Zr3TiNb2N6 (Pm) by PET-OMAD-S (machine-learned potential) -> volume 11 Å³/atom
Ta2MoSi6 (C222) by PET-OMat-S (machine-learned potential) -> volume 14 Å³/atom
ZrNb2N3 (Immm), under biaxial strain of +2% in the (001) plane by r²SCAN -> volume 11 Å³/atom
BaSrZr2O6 (P4/mmm) by LDA -> formation energy -3.7 eV/atom
BaPb3 (R-3m), +1% [0001] uniaxial strain by PBE+D3(BJ) -> volume 34 Å³/atom
SrCu2Ge2 (I4/mmm) by PBEsol -> volume 18 Å³/atom
LiF (Fm-3m), -0.8% uniaxial strain along [001] by PBEsol -> lowest optical phonon at the zone centre (negative if imaginary) 297.8 cm⁻¹, mean electronic relative permittivity 2.084, long-wavelength refractive index (mean over directions) 1.444, birefringence (extraordinary less ordinary index) -0.002 [lab value: unstrained LiF (Fm-3m): refractive index = 1.392 (single crystal, average index); unstrained LiF (cubic, Fm-3m): electronic permittivity = 1.9]
LuCu2Li (Fm-3m), in the unit cell of LuCu2In by revPBE -> density of states within about 0.2 eV of the Fermi level 0.685 states/eV per atom, mean Fermi velocity 5.453 10⁵ m/s
Pb2TiNbO6 (P4/mmm) by MACE-MPA-0 (machine-learned potential) (remark: without LO-TO splitting) -> highest zone-center phonon 455 cm-1
Ge2TeSe (Pmc21), -2.4% [100] uniaxial strain by rev-vdW-DF2 -> uniaxial stress, positive in tension -1.041 GPa
NbW (Cmmm), at 6 GPa by PET-OMat-S (machine-learned potential) (remark: without LO-TO splitting) -> highest zone-center phonon 233 cm-1
Ti2GaAl (Cmmm) by MACE-MPA-0 (machine-learned potential) -> volume 16 Å³/atom
nordenskiöldine (CaB2SnO6) by PBEsol -> calculated band gap 3.9 eV
Au2In6Sn (P-3m1) by PBEsol -> volume 25 Å³/atom
galena (lead sulfide) (Fm-3m), +4.5% [110] uniaxial strain by PW91 -> volume 27 Å³/atom [lab value: unstrained PbS (Fm-3m): volume = 26.15 Å³/atom (diffraction)]
HfMo2N3 (Cm) by PBE (remark: doubtful: it includes the strain energy of another functional's geometry) -> formation energy -0.8 eV/atom